| Crystal | Space group | Case | Theory | Remark | Result | experiment |
|---|---|---|---|---|---|---|
| AlB$_4$P$_3$As$_2$ | R3m | - | r2SCAN | - | harmonic average of the effective mass of holes over crystal directions 0.366 mₑ | - |
| KInO2 | P63/mmc | - | optPBE-vdW | - | K$_0$ 88 GPa | - |
| PbGe | Cm | on the lattice of SnGe | r2SCAN | without LO-TO splitting | highest Γ-point phonon frequency 226 cm⁻¹ | - |
| In$_3$Al | Cmmm | - | vdW-DF-cx | - | density of states within about 0.2 eV of the Fermi energy 0.443 states/eV per atom | - |
| In$_4$Te$_3$N | Pm-3m | - | PET-OMAD-S (machine-learned potential) | - | volume per atom 25.8 Å³/atom | - |
| Ba2SrCl6 | P-62m | - | r2SCAN | - | lattice parameter a 8.041 Å; lattice constant c 4.486 Å; density 3.801 g/cc; mean distance to the closest neighbouring atom 3.109 Å; shortest center-to-vertex distance in the Sr coordination polyhedron 3.002 Å; longest Sr bond length in the first coordination shell 3.269 Å | - |
| CuAl | Pmmm | on the lattice of PtAl | HSE03 | without LO-TO splitting | highest Γ-point phonon frequency 199 cm⁻¹ | - |
| Co$_4$Ni | Immm | -1.2% biaxial strain in the (100) plane | HSE06 | - | net magnetization 1.80 Bohr magnetons per atom | - |
| MoPt2-type VPt$_2$ | - | - | HSE06 | - | density of states within about 0.2 eV of the Fermi energy 0.483 states/eV per atom; Fermi-surface average of v$_F$ 6.626 10⁵ m/s | - |
| La4SnP | P4/mmm | - | MS1 | - | volume per atom 32.5 Å³/atom | - |
| β-cristobalite-type germanium(IV) oxide | I-42d | +3% biaxial strain in the (001) plane | PBEsol | doubtful: two programs disagree under PBEsol | c-axis lattice thermal conductivity at 300 K 6.223 W m-1 K-1; direction-averaged lattice contribution to the thermal conductivity at 300 K with every element isotopically pure 9.558 W m-1 K-1 | GeO2 (P42/mnm): thermal conductivity 52.9 W/(m K) (film, 1100 nm, along c, 300 K, time-domain thermoreflectance) |
| SnSi$_4$C$_5$ | I-4m2 | - | PET-MAD-S 1.6+D3(BJ) (machine-learned potential) | - | second-order elastic constant C$_{44}$ 189.8 GPa; ν (Hill average) 0.193; calculated Vickers hardness (empirical relation) 22.98 GPa; v$_L$ (polycrystal) 9.655 km s⁻¹; isotropic aggregate V$_S$ 5.957 km s⁻¹; θ$_D$ from elastic constants 872.6 K | - |
| Li$_5$NCl$_2$ | Immm | on the lattice of Li5NBr2 | HSE06 | - | calculated lowest direct bandgap 3.380 eV | - |
| CdRhNiPb | F-43m | - | HSE06 | - | volume per atom 16.5 Å³/atom | - |
| Zn$_2$SnSiAs$_4$ | I-42m | - | HSE06 | - | minimum optical phonon frequency ω$_{min}$ at the Γ point (imaginary modes negative) 71.71 cm⁻¹ | - |
| LaScSe$_2$O$_2$ | Aea2 | - | HSE06 | - | effective mass of electrons 0.42 mₑ | - |
| tetrataenite (NiFe) | - | - | HSE06 | doubtful: it relaxed to a cell whose proportions differ from the given one's by over 8% | minimum optical phonon frequency ω$_{min}$ at the Γ point (imaginary modes negative) 219.0 cm⁻¹ | - |
| FeCo2Sb | I4/mmm | - | HSE06 | doubtful: it relaxed to a cell whose proportions differ from the given one's by over 8% | volume per atom 13.7 Å³/atom | - |
| CaAg$_3$Si$_2$ | Cmmm | - | PBEsol | without LO-TO splitting | highest Γ-point phonon frequency 312 cm⁻¹ | - |
| AgAlGe | F-43m | - | r2SCAN | - | density of states within about 0.2 eV of the Fermi energy 0.188 states/eV per atom; Fermi-surface average of v$_F$ 7.920 10⁵ m/s | - |
| ZrTiBr8 | P2 | - | r²SCAN+D3(BJ) | - | volume per atom 31.1 Å³/atom | - |
| NiPd3In8 | Pm-3m | - | PBEsol | doubtful | density of states within about 0.4 eV of the Fermi energy 0.359 states/eV per atom | - |
| WPtCu | P4/nmm | +1% biaxial strain in the (110) plane | MACE-MPA-0 (machine-learned potential) | - | energy relative to the unstrained structure 2.081 meV/atom; average in-plane stress (σ$_{xx}$ + σ$_{yy}$)/2 (tensile > 0) 2.212 GPa | - |
| BaPtInSn$_2$ | Imm2 | - | HSE06 | - | volume per atom 27.0 Å³/atom | - |
| KLi$_2$P | R3m | - | r2SCAN | doubtful | harmonic average of the effective mass of holes over crystal directions 0.622 mₑ | - |
| BaCa$_2$Y | P4/mmm | - | HSE06 | - | calculated bandgap 0.00 eV | - |
| Ca$_3$Fe$_2$PbO$_9$ | P-3m1 | - | r²SCAN+rVV10 | - | net magnetization 0.40 Bohr magnetons per atom | - |
| ZnGe$_2$O$_5$ | C2/c | - | optB88-vdW | doubtful: it includes the strain energy of another functional's geometry | ΔH$_f$ -1.58 eV atom⁻¹ | - |
| MnFeInGa | Pmmm | - | r2SCAN | - | minimum optical phonon frequency ω$_{min}$ at the Γ point (imaginary modes negative) 114.2 cm⁻¹ | - |
| Pd5Ge7 | I4mm | - | SevenNet-l3i5 (machine-learned potential) | - | volume per atom 17.8 Å³/atom | - |
| CaMn2O8 | P-3m1 | - | optB88-vdW | - | effective mass of electrons 1.70 mₑ | - |
| CdZn$_2$S$_3$ | I-4m2 | +0.75% biaxial strain in the (001) plane | r2SCAN | - | harmonic average of the effective mass of holes over crystal directions 0.409 mₑ; energy relative to the unstrained structure 0.490 meV/atom; average in-plane stress (σ$_{xx}$ + σ$_{yy}$)/2 (tensile > 0) 0.567 GPa | - |